compound; space group; case; experimental value; method; remark; result
orthorhombic SnGeSi2O8; Imm2, orthorhombic; +1% biaxial strain in the (010) plane; -; rigid-ion Morse (force field); -; volume 9.7 Å³/atom
orthorhombic Ga4PAs2Sb; Pmm2, orthorhombic; -; -; GFN1-xTB (tight binding); -; frequency of the lowest Γ-point optical mode (negative values denote imaginary frequencies) 38.55 cm⁻¹
monoclinic Ta2NbC3; C2/m, monoclinic; +2.4% uniaxial strain along [001]; -; PBE; -; "density of electronic states g(E) within roughly 0.4 eV on either side of the Fermi level 0.340 states/eV per atom; strain-induced change in total energy 9.206 meV/atom; uniaxial stress (tension positive) 11.26 GPa"
orthorhombic Ba4MgZr5O15; Cmmm, orthorhombic; -; -; PBE; -; CBM effective mass 0.83 m_0
ScCu4Al8; I4/mmm; -; -; PET-MAD-S 1.6 (machine-learned potential); -; "G_VRH 55.50 GPa; E_Hill 141.1 GPa; stiffness matrix element C11 180.1 GPa; stiffness matrix element C12 73.17 GPa; stiffness matrix element C13 59.10 GPa; stiffness matrix element C33 181.8 GPa"
21R-SiC; -; +0.5% biaxial strain in the (11-20) plane; unstrained SiC (6H, P63mc): hole mass 1 m_e (single overall value); PBE+D3; -; "direction-averaged hole mass mh (harmonic mean) 0.630 m_0; strain-induced change in total energy 0.907 meV/atom; average in-plane stress (tensile positive) 2.728 GPa"
orthorhombic MgPbO2; Amm2, orthorhombic; -; -; r2SCAN; doubtful: it includes the strain energy of another functional's geometry; enthalpy of formation -1.78 eV per atom
orthorhombic Cs2AgAuI3Cl3; Amm2, orthorhombic; Amm2 order with 67% unlike pairs; -; r²SCAN0; -; calculated VBM–CBM gap 1.87 eV
orthorhombic PbHfO3; Pnma, orthorhombic; -; -; AM05; doubtful: it includes the strain energy of another functional's geometry; enthalpy of formation -2.48 eV per atom
Cd2AsCl; R3m; -; -; PBE; -; volume 31.2 Å³/atom
tetragonal Ba2TiSnO6; P4/mmm, tetragonal; +0.5% biaxial strain in the (001) plane; -; PBE; -; volume 14.0 Å³/atom
LiAgSb2O6; R32; -; -; RPBE; doubtful: the gap is so narrow that the bands may be crossed or inverted; calculated direct band gap 0.071 eV
ReO3-type WO3; -; +0.8% biaxial strain in the (110) plane; unstrained WO3 (P21/c): band gap 2.75 eV; HSEsol; -; calculated VBM–CBM gap 1.61 eV
NbS2Cl2; C2/m; -2.4% uniaxial strain along [001]; -; GW (G0W0@PBEsol); -; calculated direct band gap 2.407 eV
hexagonal GaBNAs; P-6m2, hexagonal; -; -; PBE+D3(BJ); without LO-TO splitting; highest phonon wavenumber at q = 0 (without LO–TO splitting) 915 cm⁻¹
orthorhombic Pt4Ni2Ge2Si; Amm2, orthorhombic; -2% biaxial strain in the (001) plane; -; PBEsol; -; "maximum distance from Si to its first-shell neighbors 2.570 Å; out-of-plane strain normal to (001) 2.300 %"
tetragonal HfZrO4; P-4m2, tetragonal; -; -; BLYP; -; enthalpy of formation -3.65 eV per atom
δ-MgB2H8; -; +1% biaxial strain in the (100) plane; "unstrained MgB2H8 (P42nm): a = 5.44, c = 6.15 Å (synchrotron powder X-ray diffraction); unstrained MgB2H8 (δ, P42nm): density 0.987 g/cm³"; r2SCAN; -; "length of lattice vector c 5.638 Å; calculated density 0.956 g/cm^3; mean nearest-neighbor separation 1.289 Å; shortest B–neighbor distance in the first coordination shell 1.206 Å; maximum distance from B to its first-shell neighbors 1.222 Å; out-of-plane strain normal to (100) -1.083 %"
Sr2SiN2Cl2; C2/m; -; -; LDA; -; direction-averaged hole mass mh (harmonic mean) 1.450 m_0
Sr2ZrTiO6; P4/mmm; -; -; PBEsol; -; volume 13.0 Å³/atom
α-Sr3P2O8; -; -; volume 12.76 Å³/atom (diffraction); PET-MAD-S 1.6 (machine-learned potential); -; volume 12.8 Å³/atom
rhombohedral FeVO3; R3c, rhombohedral; +3% biaxial strain in the (0001) plane, other dimensions held; unstrained FeVO3 (phase not stated): saturation moment per atom 0.03 μB (4.2 K, at 11 kG, weak net moment, vibrating coil magnetometer); PBEsol; doubtful; net magnetic moment μ 0.60 μB/atom
hexagonal NdGaGe; P-6m2, hexagonal; -; -; MACE-MPA-0 (machine-learned potential); not the ground state; "stiffness matrix element C44 55.33 GPa; isotropic Poisson ratio (VRH) 0.233; longitudinal wave velocity of the polycrystalline aggregate 4.317 km/s; isotropic aggregate VS 2.548 km/s; Debye temperature derived from elastic moduli 299.0 K"
tetragonal YPd3Ge; P4mm, tetragonal; +2% biaxial strain in the (001) plane; -; PBE; -; volume 18.9 Å³/atom
AuInCl4; C2/m; -; -; GW (G0W0@PBE); -; calculated VBM–CBM gap 2.42 eV
Ba2LaNbO6; C2/m; -1.5% biaxial strain in the (010) plane; -; LAK; -; calculated VBM–CBM gap 3.75 eV
orthorhombic MoAsI; Pnma, orthorhombic; -; -; PBE+D3(BJ); -; maximum distance from As to its first-shell neighbors 2.909 Å
Nb2O5; Pmmn; -; Nb2O5 (phase not stated): density 4.47 g/cm³ (theoretical (fully dense)); PBEsol; -; "calculated density 4.547 g/cm^3; mean nearest-neighbor separation 1.862 Å; cell length a 3.817 Å; b lattice parameter 12.90 Å; length of lattice vector c 3.943 Å; shortest Nb–X distance (X any atom) 1.791 Å"
ZnSe; -; -; volume 22.55 Å³/atom (diffraction); PBE; -; volume 23.6 Å³/atom
half-Heusler TbNiSb; F-43m; -; -; PBEsol; -; frequency of the lowest Γ-point optical mode (negative values denote imaginary frequencies) 163.1 cm⁻¹
rhombohedral In2Al2P3As; R3m, rhombohedral; on the lattice of In2Ga2P3As; -; PBEsol; -; calculated direct band gap 0.806 eV
orthorhombic Ag5NiSn2; Pmmn, orthorhombic; +1.6% biaxial strain in the (100) plane, other dimensions held; -; PET-OMat-S (machine-learned potential); -; "strain-induced change in total energy 4.613 meV/atom; average in-plane stress (tensile positive) 2.449 GPa"